Calculated properties

compound & symmetry & case & functional & average volume per atom [Å^3/atom] & observed \\
\hline
Ruddlesden-Popper barium orthoplumbate & I4/mmm, no. 139 & 10 GPa & PET-OMat-S (machine-learned potential) & 17 & Ba2PbO4 (I4/mmm) at ambient pressure: volume = 17.44 Å³/atom (diffraction) \\
SnZnPAs & Pmm2, no. 25 & ε_[010] = +0.5%, uniaxial & revPBE+D3(BJ) & 23 & - \\
Sc₂SeTe₂ & Cm, no. 8 & - & PBE+D3(BJ) & 24 & - \\
CdZn₂Mg₃O₆ & Pm, no. 6 & ε_[010] = -0.8%, uniaxial & PBEsol & 13 & - \\
HfNbTi2O8 & P-4m2 & - & PBE & 11 & - \\
Ta₁₀Ge₃Si₃ & Fmm2, no. 42 & ε_[100] = -1%, uniaxial & r²SCAN & 16 & - \\
MgZn2-type Mg₂Ba & - & - & PBEsol & 32 & volume = 34.16 Å³/atom (diffraction) \\
In₃Sc₂Y₃N₈ & Pm, no. 6 & ε_[010] = +1.5%, uniaxial & PBE & 16 & - \\
Sc₂AgNaTe₂Se₂ & P4/mmm, no. 123 & - & PET-OMat-S (machine-learned potential) & 24 & - \\
VBi₂AsO₈ & I4̄, no. 82 & - & PET-OMAD-S (machine-learned potential) & 13 & - \\
tetragonal PdBi₂ & - & - & PBEsol & 24 & volume = 24.46 Å³/atom (diffraction) \\
AlGaNAs & P3m1, no. 156 & ε_[11̄00] = +4.5%, uniaxial & PET-OMat-S (machine-learned potential) & 17 & - \\